Computed values

Q: What does PET-MAD-S 1.6 (machine-learned potential) give for SiSn [Pmm2]?
A: The wavenumber of the lowest-lying optical phonon at the Brillouin zone centre (negative if imaginary) is 49.69 cm-1.

Task: estimate the r2SCAN result for AgV2Sb3 [P-4m2].
Answer: total magnetic moment per atom 0.38 μB per atom

Task: estimate the PBEsol result for Ga2Al2PAs3 [P-4m2] (+1% biaxial strain in the (001) plane) (remark: without LO-TO splitting).
Answer: highest Γ-point phonon frequency 411 cm-1

Task: estimate the PET-OMAD-S (machine-learned potential) result for ordered Cs0.2Rb0.8 [C2/m].
Answer: volume 89.1 Å3/atom

Task: estimate the PBEsol result for NbAs [I41md] (-1% biaxial strain parallel to (001)).
Answer: volume 17.0 Å3/atom
When unstrained NbAs (I41md) is measured, the volume is 17.39 Å³/atom (diffraction).

Q: What does GW (G0W0 from PBE) give for ordered In0.5Ga0.5AlO3 [R3]?
A: The calculated direct gap E_g,dir is 4.985 eV.

Q: What does rSCAN give for PtPd3Ge4 [Pm] (constrained to the PtNi3Ge4 lattice)?
A: The calculated band gap is 0.00 eV.

Task: estimate the PBE result for Ni3Cu4 [C2/m] (+1.5% uniaxial strain along [010]) (remark: doubtful).
Answer: average DOS within approximately ±0.2 eV of the Fermi level 0.829 states/eV per atom and degree of spin polarisation around E_F -23.10 %

Q: What does rVV10 give for ordered Al0.5Ga0.5As [P-3m1]?
A: The mass density is 4.101 g/cm³, the mean NN distance is 2.469 Å, the lattice parameter a is 4.062 Å, the c is 13.97 Å and the average nearest-neighbor distance at the 4-coordinate Ga site is 2.541 Å.

Task: estimate the HSE06 result for ordered Sb0.5P1.5Al [P3m1].
Answer: calculated band gap 0.00 eV

Task: estimate the r²SCAN+rVV10 result for Ru2PtNi [P4/mmm].
Answer: calculated band gap 0.00 eV

Task: estimate the HSE06 result for HfGeTi2O8 [Pmm2] (-1% biaxial strain parallel to (001)).
Answer: calculated direct gap E_g,dir 4.128 eV

Task: estimate the PBEsol result for ordered Sc0.25Ga0.5Al0.25N [P-42m].
Answer: calculated band gap 2.52 eV

Q: What does LDA give for Na4PNF2 [P3m1]?
A: The volume is 14.9 Å3/atom.

Q: What does HSEsol give for ordered Hf0.25Zr0.25Ti0.5O2 [Pmmm] (+2% (001) biaxial strain, out-of-plane dimension fixed)?
A: The calculated direct gap E_g,dir is 3.247 eV.

Q: What does PBE+D3(BJ) give for GeSSe [P3m1]?
A: The formation enthalpy is -0.25 eV per atom.